DFT results

CsCl-type AgZn by LDA (remark: without LO-TO splitting) => maximum zone-center phonon frequency (no LO-TO splitting) 167 cm^-1
PtCoNiSi6 (Imm2) by LDA => density ρ 6.561 g cm⁻³, average nearest-neighbor distance ⟨d_NN⟩ 2.316 Å, lattice parameter a 3.827 Å, lattice constant b 5.548 Å, c 11.47 Å, average nearest-neighbor distance at the 8-coordinate Pt site 2.462 Å
Ta2WCo9 (R3m), +1.5% uniaxial strain along [0001] by MACE-MPA-0 (machine-learned potential) => energy difference ΔE with respect to the unstrained lattice 2.861 meV per atom, uniaxial tensile stress (negative in compression) 5.052 GPa
VSn₃S₈ (P2/m), -0.8% axial strain in the [010] direction by PBE+D3(BJ) => atomic volume 21.0 Å^3/atom
Pt₃IrAl₄ (R3), uniaxial [0001] strain of +2%, laterally clamped by r2SCAN+rVV10 => average DOS within approximately ±0.2 eV of the Fermi level 0.447 states/eV per atom, energy difference ΔE with respect to the unstrained lattice 5.421 meV per atom, uniaxial tensile stress (negative in compression) 5.917 GPa
Pb₂TiMoO₆ (P4/mmm), with the lattice vectors of Ba₂TiMoO₆ by GGA-PBE => calculated band gap 0.00 eV
MnCo7 (P4/mmm), -1.2% biaxial strain in the (001) plane by MEAM (force field) => atomic volume 11.0 Å^3/atom
Hf₂NbN₃ (I4/mmm), +2.4% axial strain in the [001] direction by r²SCAN => lattice parameter a 3.153 Å, c 13.85 Å, density ρ 11.86 g cm⁻³, average nearest-neighbor distance ⟨d_NN⟩ 2.205 Å, shortest N–neighbor distance in the first coordination shell 2.173 Å, longest N–neighbour distance in the first coordination sphere 2.379 Å
eta-Cu₂In (P6₃/mmc) by LAK => average DOS within approximately ±0.2 eV of the Fermi level 0.169 states/eV per atom
MoSiC₂ (P3m1), biaxial ε_∥ = +1.6%, (0001) plane by GGA-PBE (remark: without LO-TO splitting) => maximum zone-center phonon frequency (no LO-TO splitting) 737 cm^-1
SnSi₇C₈ (P3m1), biaxial ε_∥ = -2.4%, (0001) plane by r²SCAN => hole eff. mass (directional harmonic avg.) 0.600 m0, energy difference ΔE with respect to the unstrained lattice 23.44 meV per atom, mean in-plane stress (negative in compression) -14.91 GPa
KNbS₃ (R3m) by SCAN => hole eff. mass (directional harmonic avg.) 0.667 m0
VCoSi (F4̄3m) by AM05 (remark: doubtful: it includes the strain energy of another functional's geometry) => E_f -0.60 eV/atom
galena (lead sulfide), +1.2% axial strain in the [111] direction by GW (G₀W₀@PBE) => calculated lowest direct band-gap energy E_dir 0.825 eV; vs experiment: unstrained PbS (rocksalt, Fm-3m): smallest direct gap = 0.41 eV (300 K, direct)
Cs2AuScCl6 (P-3m1) by GGA-PBEsol => density ρ 4.207 g cm⁻³, average nearest-neighbor distance ⟨d_NN⟩ 2.740 Å, lattice parameter a 7.230 Å, c 6.282 Å, average nearest-neighbor distance at the 6-coordinate Au site 2.703 Å
WMoN₂ (Imm2), -2% axial strain in the [100] direction by GGA-PBE => average DOS within approximately ±0.2 eV of the Fermi level 0.535 states/eV per atom, mean Fermi velocity ⟨v_F⟩ 5.795 10⁵ m/s, energy difference ΔE with respect to the unstrained lattice 7.197 meV per atom, uniaxial tensile stress (negative in compression) -11.03 GPa
GeSiO4 (P2/c), -1% biaxial strain in the (001) plane by GGA-PBE => hole eff. mass (directional harmonic avg.) 1.049 m0, energy difference ΔE with respect to the unstrained lattice 2.969 meV per atom, mean in-plane stress (negative in compression) -5.114 GPa
BaAl₂TiO₆ (R32) by SevenNet-0+D3(BJ) (machine-learned potential) (remark: without LO-TO splitting) => maximum zone-center phonon frequency (no LO-TO splitting) 825 cm^-1
GeBi₂Te₄, ultrathin sheet, +3% in-plane biaxial strain by optB88-vdW (remark: doubtful) => ionization energy 4.98 eV
Pt₂CuZn (Fm3̄m) by PET-MAD-S 1.6 (machine-learned potential) => atomic volume 13.8 Å^3/atom
YAsSe₂Te, ultrathin sheet by HSE (remark: doubtful) => EA 5.57 eV
Sn₃PtSe₈ (P3̄m1) by r2SCAN+rVV10 => atomic volume 25.1 Å^3/atom
ScGaAl₂N₄ (Pm) by MACE-MPA-0 (machine-learned potential) => lowest zone-center optical phonon frequency (negative if imaginary) 132.3 cm^-1
Hf₂Pd (I4/mmm) by optB88-vdW => elastic Debye temperature θ_D 257.9 K
CSnO₄ (R3̄m), at a pressure of 8 GPa by MACE-MPA-0 (machine-learned potential) => atomic volume 15.3 Å^3/atom
alpha-cesium chloride by HSE06@PBE => calculated lowest direct band-gap energy E_dir 6.279 eV; vs experiment: band gap = 8.3 eV (CsCl type, mostly low-temperature values)
K₂PbSnBr₆ (P4/mmm), at a pressure of 2 GPa by GGA-PBE => hole eff. mass (directional harmonic avg.) 0.062 m0
WS2, sheet by GGA-PBEsol => average nearest-neighbor distance ⟨d_NN⟩ 2.415 Å, thickness between the outermost atoms 3.194 Å, lattice parameter a 3.138 Å, average nearest-neighbor distance at the 6-coordinate W site 2.415 Å
CdSn₂ZnO₄ (Imm2), at a pressure of 1.5 GPa by r2SCAN+D3(BJ) => hole eff. mass (directional harmonic avg.) 0.520 m0
ScSbSeTe₂ (P2₁/m) by SCAN => calculated band gap 0.79 eV
LaAl₂N₃ (P3̄m1) by PET-OMat-S (machine-learned potential) => G_VRH 64.94 GPa, Young's modulus E in the Hill approximation 171.7 GPa, single-crystal elastic constant C11 228.0 GPa, single-crystal elastic constant C12 119.5 GPa, single-crystal elastic constant C13 89.11 GPa, single-crystal elastic constant C33 425.5 GPa
2H-tungsten diselenide, (0001) biaxial strain, ε_∥ = -4.5%, ε_⊥ = 0 by GW (G₀W₀@PBE) => calculated lowest direct band-gap energy E_dir 1.770 eV; vs experiment: WSe2 (P63/mmc): smallest direct gap = 1.69 eV (as the energy of the A exciton, extrapolated to 0 K, by reflectance contrast spectroscopy, on a flake 20 nm thick)